Calculated properties

Ba3MnSbF5 (P4/nmm) by r2SCAN+U → formation energy from the elements -3.34 eV atom⁻¹
rhombohedral La2Te3 (R-3c) by r2SCAN+rVV10 → V/N 34.3 Å³/atom
orthorhombic CoB2O3F2 (Cmc21) by r2SCAN+U+rVV10 → calculated band gap E_g 3.91 eV
trigonal YCu3P2 (P-3m1) by r2SCAN meta-GGA → total magnetic moment per atom 0.00 Bohr magnetons per atom
orthorhombic MnFeBO4 (Pnma) by HSE06 hybrid DFT → max. atomic moment 4.17 μ_B, net magnetization 0.00 T, ferromagnetic stabilization energy relative to the lowest competing magnetic order -99 meV per magnetic atom
trigonal K2SiF6 (P-3m1) by HSE06 hybrid DFT → calculated band gap E_g 9.67 eV [expt.: K2SiF6 (Fm-3m): optical gap = 9.6 eV (powder, 7.3 K, exciton peak in synchrotron VUV luminescence excitation spectrum)]
trigonal Li2MnS2 (P-3m1) by r2SCAN meta-GGA → total magnetic moment per atom 0.00 Bohr magnetons per atom
PbAuF8 (P-1) by r2SCAN meta-GGA → density 6.29 g/cm³, E_hull (compound itself excluded from the hull) 32 meV/atom, E_coh 2.84 eV atom⁻¹
orthorhombic LiNbO3 (Pnma) by DFT (PBE) → V/N 11.4 Å³/atom [expt.: LiNbO3 (R3c): volume = 10.61 Å³/atom (293 K, diffraction)]
cubic perovskite CsCaCl3 by r2SCAN+rVV10 → density 3.00 g/cm³, E_coh 4.08 eV atom⁻¹ [expt.: density = 2.9 g/cm³]
YPd2Ge2 (I4/mmm), (101) surface by r2SCAN meta-GGA → surface energy γ 1.34 J/m²
monoclinic MgTa2S6 (C2/m) by r2SCAN meta-GGA → density 5.85 g/cm³, E_hull (compound itself excluded from the hull) 61 meV/atom, E_coh 5.06 eV atom⁻¹